First-principles data

| Formula | Symmetry | System | Functional | Result | lab value |
|---|---|---|---|---|---|
| Al₂CaPt₃ | P6/mmm, #191 | neutral missing platinum atom, calculated in a cell of 36 atoms | r2SCAN+SOC | density of states N(E) averaged over approximately EF ± 0.4 eV 0.299 states/eV per atom | - |
| PbHfO3 | P21/m | (010) surface, 6.9 Å film | DFT-PBEsol | calculated smallest direct gap 3.109 eV | bulk PbHfO3 (perovskite, Pbam): band gap 3.4 eV (optical measurement) |
| BaCa2Mg | P4mm | (110) surface, 11.6 Å film | DFT-HSE06 | calculated band gap 0.0 eV | - |
| ordered Mg₀.₅Cd₀.₂₅Hg₀.₂₅Te (112̄0) | P3m1, #156 | 9.2 Å thick layer | vdW-DF2 | ionization potential (IP) 5.5 eV | - |
| EuHg | Pm3̄m, #221 | neutral antisite mercury on the europium sublattice, 32-atom host supercell, Hg-rich regime | DFT-r2SCAN | ΔEf -0.3 eV | - |
| S₄SbV | C2/m, #12 | 2D sheet, 2 ML | r2SCAN+D3(BJ) | work function 6.2 eV | - |
| AsW (110) | I4₁md, #109 | 7.1 Å thick layer | DFT-PBEsol | γ_surf 1.6 J m-2 | - |
| alpha-tellurium dioxide (100) | - | 9.7 Å thick layer | DFT (LDA) | electron affinity 3.1 eV | - |
| Br₁₆Ca₃Ge₃Na₆Se₂ | P1, #1 | near configuration | BEEF-vdW | calculated largest eigenvalue gap in the neighborhood of the Fermi level 1.903 eV; calculated HOMO-LUMO energy gap ΔEHL 1.903 eV | - |
| Ag₂ScY₃ (101) | P4/mmm, #123 | 13.6 Å thick layer | rMS-RPBEl | work function 3.2 eV | - |
| CSi₂Sn | Ama2, #40 | - | DFT-PBEsol | density of states N(E) averaged over approximately EF ± 0.4 eV 0.301 states/eV per atom; highest zone-center phonon frequency of the computed cell 715.2 cm^-1 | - |
| Ga₃Zr₅ | P6₃/mcm, #193 | hafnium-on-zirconium substitution (8-fold site), 1 out of 20 | DFT-r2SCAN | unit cell dimension a 8.088 Å; unit-cell edge length c 5.751 Å; mean dopant–neighbour distance over the 8 closest atoms 2.869 Å; volume change per atom -0.178 % | - |
| F₆MoZn (112̄0) | R3̄, #148 | 10.4 Å thick layer | r2SCAN+rVV10 | ionization potential (IP) 6.1 eV | - |
| InTi₅ | Cmmm, #65 | - | DFT-r2SCAN | density of states N(E) averaged over approximately EF ± 0.2 eV 1.269 states/eV per atom | - |
| VRhNiZn | P4mm | - | DFT-r2SCAN | ΔEf -0.3 eV atom⁻¹ | - |
| Al₂Co₃Si (110) | P4/mmm, #123 | 3.9 Å thick layer | DFT-HSE06 | density of states N(E) averaged over approximately EF ± 0.2 eV 0.241 states/eV per atom; maximum atom-resolved spin moment 1.744 μ_B | - |
| AgIn₂MnSSe₃ | Cm, #8 | - | MACE-MPA-0 (machine-learned potential) | isotropic shear modulus μ (Hill approximation) 7.64 GPa; Hill Young's modulus EH 21.46 GPa; highest zone-center phonon frequency of the computed cell 280.6 cm^-1; formation energy referenced to the I4̄2m phases of MnAgIn₂Se₄ and MnAgIn₂S₄ 3.267 meV per atom; Hill-averaged Poisson ratio 0.405; longitudinal sound speed in the polycrystalline material 3.111 km s⁻¹ | - |
| tetragonal strontium hafnate | I4/mcm, #140 | titanium-on-strontium substitution, 1 out of 8 | DFT (LDA) | total magnetization of the cell 2 μ_B; maximum atom-resolved spin moment 1.390 μ_B | - |
| Sb2SSe2 | R-3m | sheet, 1 layer | PET-OMat-S+D3(BJ) (machine-learned potential) | ΔEf -0.3 eV atom⁻¹ | - |
| ordered Si₀.₅Ge₀.₅ (100) | C2, #5 | 3.5-Å-thick slab passivated with hydrogen | MS-PBEl | electron affinity 2.3 eV | - |
| F₆InPt | C2/m, #12 | - | rVV10 | lowest zone-center optical phonon frequency (negative if imaginary) 61.45 cm^-1 | - |
| AsO₆SbSr | P312, #149 | - | DFT-HSE06 | calculated largest eigenvalue gap in the neighborhood of the Fermi level 5.145 eV; calculated HOMO-LUMO energy gap ΔEHL 5.145 eV | - |
| F₄KSm (001) | Pnma, #62 | 15.3 Å thick layer | SevenNet-l3i5+D3(BJ) (machine-learned potential) | γ_surf 0.6 J m-2 | - |
| CoRuSi₂Ta₂ | R3̄m, #166 | neutral missing silicon atom, calculated in a cell of 24 atoms | DFT-r2SCAN | density of states N(E) averaged over approximately EF ± 0.4 eV 0.591 states/eV per atom | - |